Computed values

When Al2SnO5 [Cmcm] is calculated with r2SCAN (on a learned potential's structures, which DFT didn't relax again where its forces were small, with any size correction from that potential's own relaxations) (remark: here with no correction for the supercell's size), the Em (Cu_i, lowest-barrier path) is 0.833 eV.
When monoclinic ordered Bi2Zr0.875Ti0.125O5 [No. 8] is calculated with r2SCANh, the computed band gap is 2.48 eV.
We ran r²SCAN on a neutral vacant Al site (VAl) in orthorhombic YAg7Al5 [No. 44] (Al-rich regime) and found that its formation energy is 1.01 eV.
We ran r2SCAN, against HSE06's band edges on vanadium incorporated on the Si sublattice in moganite (silicon(IV) oxide) and found that its donor level below the CBM is 4.43 eV, its acceptor level position above Ev is 5.24 eV, its energy separation between the deepest defect level and the nearest band edge is 3.35 eV, its photon energy ħω_max at the maximum of the defect emission band is 3.33 eV and its classical barrier for nonradiative carrier capture is 2.52 eV.
When orthorhombic Dy4Se7 [No. 50] is calculated with r²SCAN (remark: 4f moments left out; the magnetic order is undecided), the highest magnetic moment on any atom is 0.20 μ_B, the magnetisation μ0M is 0.02 T, the abs(P(EF)) is 23 % and the min(E_non-FM) − EFM is -2 meV per magnetic atom.
When interstitial S in C49 HfSi2 [Cmcm] is calculated with r²SCAN (remark: with one Si atom pushed out of its site, with the framework broken), the single-atom sulfur binding energy in the host is -3.69 eV.
We ran a learned potential, harmonic, on a structure that the potential relaxed and DFT didn't on CaNi(SO4)2 [C2/m] and found that its lowest Γ-point optical phonon frequency from a machine-learned potential (negative if imaginary) is -12 cm-1, its highest zone-centre mode wavenumber from an ML force field neglecting LO/TO splitting is 1283 cm-1, its phonon ω_min over cell-doubling q (ML potential, < 0 if imaginary) is -63 cm-1, its most negative phonon frequency (MLIP, 0 if no imaginary modes) is -63 cm-1 and its maximum phonon frequency (machine-learning potential) is 1297 cm-1.
When the (100) surface of chalcopyrite LiInTe2 [I-42d] is calculated with r2SCAN+rVV10 (remark: perhaps lowered by a distortion), the γ_surf is 0.52 J/m2.
When tetragonal FePt3Be2 [No. 123] is calculated with r²SCAN, the heat of formation is -0.65 eV atom⁻¹.
When MgCd2ZnTe4 [I-4] is calculated with a calculation of effective masses (r2SCAN on HSE06's structure, without spin-orbit coupling), the magnitude of the exchange splitting of the valence band edge is 0.00 eV.
We ran r²SCAN on a (001)-oriented surface of monoclinic Tb3Co2Ge4 [No. 12] (remark: on the Tb side of (001), with the saddle 0.81 eV below the gas) and found that its dissociative adsorption barrier of gas-phase H2O (r2SCAN) is 0.00 eV.
As measured, LaGaO3 (orthorhombic perovskite, Pnma) has a band gap of 4.4 eV. When cubic LaGaO3 (lanthanum gallium oxide) [No. 221] is calculated with HSE06, the computed band gap is 4.73 eV.
When BaV10O15 (Cmce) is measured, the volume is 10.47 Å³/atom (diffraction). We ran r2SCAN+U on orthorhombic BaV10O15 [No. 64] and found that its atomic volume is 10.8 Å³/atom.
Experimentally, LiLa2MoO6 (P21/c) has a volume of 12.54 Å³/atom (295 K, diffraction). When LiLa2MoO6 [P21/c] is calculated with r2SCAN+U, the atomic volume is 12.6 Å³/atom.
We ran r2SCAN+rVV10 on orthorhombic ZrIrSi [No. 62] and found that its magnetic moment is 0.00 Bohr magnetons per atom.
When triclinic Rb2AgAsS4 [No. 2] is calculated with an optimally tuned hybrid with spin-orbit coupling, the computed band gap is 3.64 eV.
In the lab, Lu (P63/mmc) shows a volume of 29.69 Å³/atom (diffraction). When hexagonal Lu (lutecium) [No. 194] (compare: elements) is calculated with RPBE, the RPBE equilibrium volume is 30.44 Å³/atom, the E_form (GGA-RPBE) is 0.000 eV atom⁻¹ and the highest RPBE on-site magnetic moment is 0.00 μ_B.
When clinoenstatite-type magnesium metagermanate is calculated with DD-r2SCANH with spin-orbit coupling, the difference between the lowest direct and fundamental band gaps (E_dir − Eg) in DD-r2SCANH is 0.13 eV.
When a (110)-oriented surface of tetragonal CrGa2 [No. 123] is calculated with r²SCAN (remark: perhaps lowered by a distortion), the γ_surf is 1.32 J/m2.
We ran r²SCAN on rhombohedral Hf2Be17 [No. 166] and found that its magnetic moment is 0.00 Bohr magnetons per atom.
We ran PBEsol on rhombohedral Sc5N4 [No. 166] and found that its computed band gap is 0.00 eV.
When Cd2B2O5 [P-1] is calculated with the study of doping limits (r2SCAN, against HSE06's band edges), the n-type doping limit below the conduction band minimum is 0.31 eV and the lowest Fermi level attainable by p-type doping, referenced to the VBM is 0.89 eV.
We ran r2SCAN+rVV10 on orthorhombic Si2Te [No. 59] and found that its magnetic moment is 0.00 Bohr magnetons per atom.
When orthorhombic YBiSe3 [No. 62] is calculated with HSE06+D3, the computed minimum direct energy gap is 1.71 eV, the bandgap calculated with spin–orbit coupling (SOC) is 1.22 eV, the volumetric mass density is 6.45 g/cc and the formation energy ΔEcp relative to the most competing phases is 48 meV per atom.
When a (011)-oriented surface of orthorhombic ZrAu4 [No. 62] is calculated with r²SCAN, the γ_surf is 1.21 J/m2.
When the (110) surface of Nb3Te [Pm-3n] is calculated with the study of adsorption in HSE06 (starting from r2SCAN's structures), the HSE06 ΔE_ads(H) is -0.81 eV, the HSE06 ΔE_ads(N) is -2.01 eV and the HSE06 adsorption energy difference ΔE_H* − ΔE_N* is 1.20 eV.
We ran r²SCAN on Hf3Te [P4/nmm] and found that its heat of formation is -0.38 eV atom⁻¹.
When tetragonal CdIn2GeAs4 [No. 121] is calculated with r²SCAN, the compression modulus is 59 GPa.
We ran r2SCAN, against HSE06's band edges on Tl incorporated on the Zn sublattice (TlZn) in tetragonal CuZn2GaTe4 [No. 121] and found that its donor level below the CBM is 0.63 eV, its acceptor level position above Ev is 1.23 eV and its energy separation between the deepest defect level and the nearest band edge is 0.63 eV.
We ran r2SCAN, against HSE06's band edges on Na at an interstitial site (Na_i) in tetragonal Ag2BeSiS4 [No. 82] and found that its donor level below the CBM is 0.69 eV, its acceptor level position above Ev is 2.69 eV and its energy separation between the deepest defect level and the nearest band edge is 0.69 eV.
We ran r2SCAN+U on Sr3MoO6 [R-3] and found that its volumetric mass density is 4.74 g/cc and its formation energy ΔEcp relative to the most competing phases is 27 meV per atom.
We ran r²SCAN on orthorhombic Pr2Ti3O8Cl2 [No. 60] and found that its atomic volume is 14.6 Å³/atom.